First-principles data

| formula | symmetry | system | experimental value | method | remark | result |
|---|---|---|---|---|---|---|
| Cu<sub>2</sub>SiS<sub>3</sub> | Cm, monoclinic | - | - | GGA-PBEsol | - | volume 17.2 Å³ per atom |
| ordered HgSe<sub>0.5</sub>Te<sub>0.5</sub> | R3m, rhombohedral | - | - | r²SCAN | - | shear modulus (Hill average) 13.41 GPa; Young's modulus (Hill average) 36.55 GPa; elastic constant C11 66.98 GPa; elastic constant C12 35.33 GPa; elastic constant C13 30.71 GPa; elastic constant C33 71.98 GPa |
| C<sub>12</sub>H<sub>12</sub>Br<sub>2</sub>Cl<sub>2</sub>CuN<sub>2</sub> | P-1, triclinic | - | a = 6.095, b = 7.472, c = 9.565 Å (single crystal, 111 K, single-crystal X-ray diffraction, on the paper's own axes) | HSE06+D3 | - | lattice constant a 6.167 Å; lattice constant b 7.420 Å; lattice constant c 9.536 Å; density 2.081 g/cm³; mean distance to the nearest neighbour 1.293 Å; shortest distance from H to its first shell of neighbours 1.084 Å |
| 2H-NbSe2 | P63/mmc | - | bulk modulus 41 GPa | rVV10 | doubtful: a label or description may not fit the structure that was computed | bulk modulus 46 GPa |
| W<sub>3</sub>Pt<sub>2</sub>Ni | P4/mmm, tetragonal | - | - | HSE03 | - | volume 14.4 Å³ per atom |
| V6CoSi7 | P4/mmm | - | - | PET-OMat-S (machine-learned potential) | without LO-TO splitting | highest zone-center phonon 382 cm⁻¹ |
| Hf<sub>3</sub>VMoC<sub>5</sub> | Cm, monoclinic | - | - | MS0 | doubtful: it includes the strain energy of another functional's geometry | formation energy -0.54 eV per atom |
| La<sub>3</sub>Al<sub>4</sub>Ge<sub>2</sub> | C2/m, monoclinic | - | - | GGA-PBEsol | - | bulk modulus 74 GPa |
| diplatinum silicide | P6<sub>3</sub>/mmc, hexagonal | - | - | r²SCAN | - | density of states within about 0.2 eV of the Fermi level 0.375 states/eV per atom |
| ScAgHfSe4 | Imma | - | - | PET-OMat-S (machine-learned potential) | - | volume 25.5 Å³ per atom |
| tungsten mononitride | P6<sub>3</sub>/mmc, hexagonal | lattice fixed to that of NbN | - | GGA-PBEsol | - | density of states within about 0.2 eV of the Fermi level 0.519 states/eV per atom |
| Ba2ZnS3 | Pnma | -0.8% biaxial strain in the (001) plane | - | r²SCAN | - | hole mass (harmonic mean over directions) 0.777 m_e; energy relative to the unstrained cell 0.951 meV/atom; mean in-plane stress, positive in tension -0.706 GPa |